crystal, symmetry, system, method, result, lab value
triclinic Bi2S6O21, #2, -, r²SCAN, magnetic moment per atom 0.00 μB per atom, -
Li2Ti6O13, C2/m, -, r²SCAN, volumetric mass density 3.25 g/cm³; formation energy with respect to competing phases 27 meV per atom; cohesive energy Ec 6.41 eV/atom, -
Mn3Pd7, I4/mmm, -, r²SCAN, mean atomic volume 14.8 A^3/atom, -
cubic ordered AlAs0.75P0.25, #215, -, r2SCAN+rVV10, shear modulus G 46 GPa; E 116 GPa, -
NiAs-type SnPt, -, -, r²SCAN, mean atomic volume 20.3 A^3/atom, volume 19.81 Å³/atom (diffraction)
tetragonal CoCeSi3, #107, -, PBEsol, mean atomic volume 15.6 A^3/atom, -
TlFeO3, Pnma, start: HSE06, DFT (HSE06), energy gap Eg of the HSE06 starting point for one-shot GW 1.51 eV, -
monoclinic V3TiO9, #4, -, r2SCAN+U, volumetric mass density 3.61 g/cm³; formation energy with respect to competing phases 37 meV per atom, -
Ni3Sb, Pmmn, -, r²SCAN, magnetic moment per atom 0.00 μB per atom, -
rhombohedral In2Se2S, #160, -, r²SCAN, mean atomic volume 27.3 A^3/atom, -
Ag3SiTe4, I-42m, -, r2SCAN+rVV10, magnetic moment per atom 0.00 μB per atom, -
Ruddlesden-Popper SnBa2O4, #139, (001) face, r²SCAN, surface energy σ 0.55 J m-2, -
tetragonal CoGe2, #140, -, r²SCAN, volumetric mass density 8.25 g/cm³; formation energy with respect to competing phases 130 meV per atom; cohesive energy Ec 4.10 eV/atom; electronic density of states at the Fermi level N(EF) 0.36 per eV per atom, CoGe2 (face-centered orthorhombic): density 7.5 g/cm³
GaRuO4, Cmmm, -, r²SCAN, E_f -1.45 eV/atom, -
orthorhombic BiSmS3, #62, -, r²SCAN, mean atomic volume 24.3 A^3/atom, -
tetragonal Ga2AgAsSe2, #119, -, r2SCAN+rVV10, E_f -0.47 eV/atom, -
Ba5Nb4O15, P-3m1, -, r²SCAN, magnetic moment per atom 0.00 μB per atom, -
Hg3TeS2, Cc, -, r2SCAN+rVV10, volumetric mass density 7.75 g/cm³; formation energy with respect to competing phases 43 meV per atom; cohesive energy Ec 1.99 eV/atom; electronic density of states at the Fermi level N(EF) 0.00 per eV per atom, -
rhombohedral Ti3C2H, #160, -, r²SCAN, mean atomic volume 10.2 A^3/atom, -
orthorhombic CoW2B2, #71, "(011) face, treated as non-magnetic", r²SCAN, surface energy σ 3.98 J m-2, -
triclinic WZrO4, #2, -, HSE06, "calculated smallest direct band-gap energy Eg,dir 1.86 eV; calculated electronic band gap Eg with SOC included 1.55 eV", -
monoclinic Bi2Ba2O2Te3, #12, -, r2SCAN+rVV10, shear modulus G 21 GPa; E 54 GPa, -
stillwellite-type CaBPO5, -, -, HSE06, calculated energy gap 7.38 eV, -
ThMnCo4, P-6m2, (20-21) surface, r²SCAN, surface energy σ 1.98 J m-2, -